DFT results

chalcopyrite AgAlS2, Sc replacing Al, 6.25% Sc doping | r2SCANh | computed widest gap near the Fermi level: 3.181 eV | computed gap between filled and empty levels: 3.181 eV [experiment: undoped AgAlS2 (I-42d): band gap 3.13 eV (single crystal, room-temperature gap)]
K2VCl3F (Immm, #71) | HSE12 (remark: not the ground state) | computed widest gap near the Fermi level: 4.028 eV | computed gap between filled and empty levels: 4.028 eV | largest spin moment on one atom: 2.412 μB
Na4NpO5 (I4/m, #87) | HSE06 (remark: doubtful) | computed widest gap near the Fermi level: 4.010 eV
Mg4Sn3Ge3O16 (P3m1, #156), neutral O vacancy defect (next to 3 Ge and 1 Mg), 26-atom simulation cell | GW (G0W0@r2SCAN) | computed widest gap near the Fermi level: 4.105 eV | computed gap between filled and empty levels: 4.105 eV
alpha-PbO2-type SnO2, Be replacing Sn, 1 out of 8 | DD-RSH-CAM (remark: doubtful) | computed widest gap near the Fermi level: 3.675 eV [experiment: SnO2 (Pbcn): band gap 3.74 eV (film, optical transmission)]
HfTiPtS6 (P3m1), neutral S-on-Pt antisite, 36-atom cell | DD-RSH-CAM (remark: doubtful) | computed widest gap near the Fermi level: 0.570 eV
MgGaAlSe3Te (P1, #1), neutral Ga on the Al site, 35-atom simulation cell | r2SCAN | computed widest gap near the Fermi level: 2.338 eV | computed gap between filled and empty levels: 2.338 eV
LuVO4 (C2/c, #15) | AM05 | computed widest gap near the Fermi level: 2.655 eV | computed gap between filled and empty levels: 2.655 eV [experiment: LuVO4 (I41/amd): band gap 3.87 eV (luminescence excitation spectra)]
HgZnSe2 (Pmn2_1, #31), neutral Se vacancy defect (next to 1 Hg and 3 Zn), 32-atom simulation cell | HSE06 | computed widest gap near the Fermi level: 1.323 eV | computed gap between filled and empty levels: 1.323 eV
Li7TaO6 (R3), Ge substituting for Li (site 1 of 3), 1 in 14 | r2SCAN | computed widest gap near the Fermi level: 2.859 eV | computed gap between filled and empty levels: 0.000 eV
AlAsSe3 (C2/m, #12), neutral interstitial Ar atom, 30-atom simulation cell | HSE06+D3(BJ) | computed widest gap near the Fermi level: 1.609 eV | computed gap between filled and empty levels: 1.609 eV
SbVO4 (I4_1md, #109) | LDA (remark: doubtful: the moment doesn't fit the electron count, so bands are partly filled on this k-mesh) | computed widest gap near the Fermi level: 0.936 eV | computed gap between filled and empty levels: 0.000 eV
Sb2Se2Te (R3m, #160), Ni replacing Sb (next to 3 Se and 3 Te), 1 out of 14 | HSE06 (remark: doubtful: the moment doesn't fit the electron count, so bands are partly filled on this k-mesh) | computed widest gap near the Fermi level: 0.679 eV | computed gap between filled and empty levels: 0.000 eV | net spin moment of the cell: 1.256 μB | largest spin moment on one atom: 1.436 μB
Cd8S6SeTe (R3m, #160) | revPBE0 | computed widest gap near the Fermi level: 1.380 eV | computed gap between filled and empty levels: 1.380 eV
VNbO4 (C2/c) | r2SCAN (remark: doubtful) | computed widest gap near the Fermi level: 1.709 eV
LiIO3 (P3, #143), neutral I vacancy defect, 30-atom simulation cell | PBEsol | computed widest gap near the Fermi level: 1.640 eV | computed gap between filled and empty levels: 0.000 eV [experiment: undoped LiIO3 (P63): band gap 4.0 eV (298 K)]